Task: estimate the vdW-DF-cx result for monoclinic BeGeCl4 (space group P21/m).
Answer: formation energy -1.19 eV per atom

Experiment gives LiAlO2 (P41212) a formation enthalpy of -3.08 eV/atom (298 K, Kubaschewski's thermochemical tables).
Q: What does DFT-r2SCAN give for hexagonal lithium aluminate (LiAlO2) (space group P63mc)?
A: The formation energy is -2.94 eV per atom.

Task: estimate the DFT-PBE result for tetragonal BaIr2Ga2 (space group I4/mmm).
Answer: formation energy -0.48 eV per atom

Task: estimate the DFT-r2SCAN result for tetragonal BaPt2Al2 (space group P4/nmm).
Answer: formation energy -0.96 eV per atom